Computed values

Formula & Space group & System & Theory & Remark & Result & measured \\
\hline
β-Si3N4 & P63/m & - & PBEsol & - & enthalpy of formation -1.35 eV per atom & formation enthalpy -828 kJ/mol (powder, 298.15 K, fluorine combustion calorimetry) \\
PdTe2 & P-3m1 & (11-20) surface, 8.1 Å film & PBEsol & - & surface energy σ 0.75 J/m² & - \\
kalsilite (KAlSiO$_4$) & No. 173 & - & r²SCAN & - & unit-cell edge length a 5.151 Å; cell length c 8.780 Å & a = 5.16, c = 8.703 Å (kalsilite, hexagonal) \\
scheelite ZrGeO$_4$ & - & - & LDA & doubtful: it includes the strain energy of another functional's geometry & enthalpy of formation -2.95 eV per atom & - \\
PdF2-type MgF$_2$ & - & (001) face, t$_{film}$ = 7.4 Å & PBE & - & electron affinity (EA) 2.45 eV & - \\
Cd$_2$In$_2$AlGaO$_8$ & No. 160 & - & MACE-MPA-0 (machine-learned potential) & - & mean atomic volume 13.0 Å^3/atom & - \\
Au5Sb & R32 & - & r2SCAN+D4 & - & DOS within ~0.4 eV of E$_F$ 0.262 states/eV per atom & - \\
hexagonal CdTe & - & (10-10) face, t$_{film}$ = 12.1 Å & PBE & - & surface energy σ 0.18 J/m² & - \\
Ti2GeSi3 & C2 & - & SevenNet-l3i5 (machine-learned potential) & - & enthalpy of formation -0.54 eV per atom & - \\
ordered PtGe$_{0.5}$Si$_{0.5}$ & No. 31 & (100) face, t$_{film}$ = 5.4 Å & PBE & doubtful: it includes the strain energy of another functional's geometry & surface energy σ 1.24 J/m² & - \\
Zn$_3$STe$_2$ & No. 8 & (010) face, t$_{film}$ = 6.3 Å & GLLB-SC & - & calculated minimum direct energy gap 2.697 eV & - \\
InB$_3$N$_2$P$_2$ & No. 11 & - & revPBE+D3 & - & calculated bandgap 0.00 eV & - \\
ordered InP$_{0.8}$As$_{0.2}$ & No. 160 & (11-20) face, t$_{film}$ = 4.2 Å & r²SCAN & - & valence band maximum below the vacuum level 5.55 eV & - \\
SnHfSiO6 & P2 & - & RPBE & - & calculated bandgap 3.21 eV & - \\
ZnAl$_2$Se$_4$ & No. 5 & - & PBEsol & - & hole conductivity effective mass (directional harmonic mean) 0.394 m₀ & - \\
ordered W$_{0.5}$Mo$_{0.5}$N & No. 25 & - & PBE & - & unit-cell edge length a 2.872 Å; b 2.881 Å; cell length c 4.980 Å & - \\
SnGeSi$_4$ & No. 8 & (010) face, 4.0 Å slab, dangling bonds saturated with H & PBEsol & - & valence band maximum below the vacuum level 4.99 eV & - \\
CsOs$_2$O$_6$ & No. 141 & neutral Os$_{\mathrm{i}}$, 36-atom host supercell & revTPSS & doubtful: the average over energy may be far from the value at the Fermi level itself, and can even change the other way & DOS within ~0.4 eV of E$_F$ 0.500 states/eV per atom & - \\
beta-Co & - & (001) face, t$_{film}$ = 19.0 Å & RPBE & - & workfunction 4.44 eV & Co (fcc, Fm-3m): work function 5 eV \\
Cs$_2$RbI$_3$ & No. 139 & - & HSE06+D3(BJ) & - & calculated largest spacing between adjacent energy levels near the Fermi level 4.964 eV; calculated energy of the lowest unoccupied state relative to the highest occupied state 4.964 eV & - \\
ordered Zr$_{0.5}$Ti$_{0.5}$S$_2$ & No. 11 & - & PBE & - & unit-cell edge length a 6.472 Å; b 3.730 Å; cell length c 10.02 Å; density 3.857 g cm⁻³; nearest-neighbor distance averaged over all atoms 2.492 Å; angle β between the conventional lattice vectors a and c 107.9 degrees & - \\
ordered Ga$_{0.4}$Al$_{0.6}$Sb & No. 8 & (010) face, t$_{film}$ = 6.6 Å & HSE06@PBE & - & calculated minimum direct energy gap 1.020 eV & - \\
Al$_5$N$_2$P$_2$As & No. 160 & (11-20) face, t$_{film}$ = 7.1 Å & r²SCAN & - & electron affinity (EA) 3.79 eV & - \\
Ag & Fm-3m & - & PBEsol & - & DOS within ~0.4 eV of E$_F$ 0.277 states/eV per atom; isotropically averaged Drude plasma energy 9.228 eV; ρ$_{0λ}$ averaged over transport directions 8.320 10⁻¹⁶ Ω m² & plasma energy 8.81 eV \\